Ag2CuLiS6Si2 in Pc; DFT-HSE06; theoretical smallest direct band-gap energy Eg,dir: 2.93 eV; theoretical band gap in the presence of spin-orbit coupling: 2.90 eV; mass per unit volume: 3.66 g/cc; energy above the convex hull of competing phases: 15 meV/atom
As6S5 in P1, treated as non-magnetic; r2SCAN+rVV10; E_f: -0.11 eV/atom
CuGa2LiS4 in I-42m; DFT-r2SCAN; net magnetization: 0.00 μB/atom
neodymium tantalate (NdTaO4) in P2; DFT-HSE06 (remark: 4f levels left out); theoretical smallest direct band-gap energy Eg,dir: 5.97 eV
LiPt2Be in Fm-3m, (210) surface; DFT-r2SCAN; surface energy: 1.82 J/m²
MgSb4Sc4Te in Immm; r2SCAN+rVV10; G: 38 GPa; Young modulus: 97 GPa
Ge2O6Ti in Pmn21; DFT-HSE06; theoretical electronic band gap: 3.36 eV
CuSiY in P63/mmc; DFT-r2SCAN; cell volume per atom: 18.6 Å³ per atom [lab value: volume 18.49 Å³/atom (diffraction)]
BErIr3 in Pm-3m; DFT-r2SCAN (remark: 4f moments left out); net magnetization: 0.00 μB/atom
ZrTiFeNiSb2 in R3m, (11-20) surface; r2SCAN+rVV10; semilocal electron affinity χ = E_vac − EC: 3.19 eV; ionization potential (semilocal DFT): 4.25 eV
SiW8Zn in P4/nmm; DFT-r2SCAN; G: 133 GPa; Young modulus: 345 GPa
RbYU2O8 in R-3m; DFT-r2SCAN; cell volume per atom: 14.1 Å³ per atom
chalcopyrite AgAlS2 in I-42d; r2SCAN+rVV10; cell volume per atom: 20.9 Å³ per atom [lab value: volume 20.80 Å³/atom (diffraction)]
B2ONH in C2/m; r2SCAN+rVV10; E_f: -1.36 eV/atom
Be2CaN2 in I4/mcm, neutral Vac_{N} defect; DFT-r2SCAN; change in total cell magnetization due to one vacancy: 1 Bohr magnetons
Al2Si34C35O in Pmm2; the study of doping limits (r2SCAN, against HSE06's band edges); p-type doping limit above the VBM: 0.76 eV; n-type doping limit below the CBM: 0.90 eV; lower of the n-type and p-type doping limits: 0.76 eV
Ta4Ni4In3Ga in P-43m; DFT-PBEsol; E_f: -0.13 eV/atom
H2InRh2 in I4/mmm, face: (0 0 1); r2SCAN+rVV10; average surface energy of the equilibrium crystal shape: 1.37 J/m²; Wulff shape flatness: 1.11; Wulff shape elongation: 1; degree of sphericity of the equilibrium crystal habit: 0.91; E_f of a 5 nm nanoparticle: -0.106 eV/atom; proportion of the equilibrium crystal habit covered by {001} faces: 0.0 %
Al2As3GaGeSi(11-26) slab in R3m; DFT-r2SCAN (remark: may be polar); surface energy: 1.03 J/m²
CuV in P4/nmm; DFT-r2SCAN; E_f: 0.07 eV/atom
Lu2MgHfTe6 in P-31m; r2SCAN+rVV10; G: 21 GPa; Young modulus: 53 GPa
CCa2Ge3Th3(11-22) slab in P63/mcm; DFT-r2SCAN; surface energy: 1.08 J/m²
B12O25Zn8 in P-43m; r2SCAN+rVV10; G: 93 GPa; Young modulus: 236 GPa
Ba3BiO5 in P21, neutral Vac_{Ba} defect; r2SCAN+rVV10; change in total cell magnetization due to one vacancy: 0.00 Bohr magnetons
Hf5N10Zr4 in P63/mmc; DFT-r2SCAN; E_f: -1.79 eV/atom
A15 Mo3Os in Pm-3n; DFT-r2SCAN; mass per unit volume: 12.94 g/cc; energy above the convex hull of competing phases: 22 meV/atom; E_coh per atom: 6.21 eV/atom; density of states at the Fermi energy: 0.91 per eV per atom [lab value: density 13.1 g/cm³ (approximate)]
Cs2GaAlSe4 in C2/c; DFT-r2SCAN; mass per unit volume: 4.36 g/cc; energy above the convex hull of competing phases: 6 meV/atom; E_coh per atom: 3.52 eV/atom
In4Pt2Sc5(201) slab in Pbam; DFT-r2SCAN; surface energy: 1.42 J/m²
Co4Mn4Rh4Sb3Sn in P4mm; DFT-r2SCAN; E_f: -0.35 eV/atom
As2C5Hf6(0001) slab in P-3m1; r2SCAN+rVV10; work function Φ: 5.79 eV
MgN2W in R3m; DFT-r2SCAN; mass per unit volume: 10.02 g/cc; E_coh per atom: 5.85 eV/atom
FeNiGe in F-43m, elements: metals; DFT-r2SCAN; ΔE for the lowest-energy site swap of two unlike atoms: 0.79 eV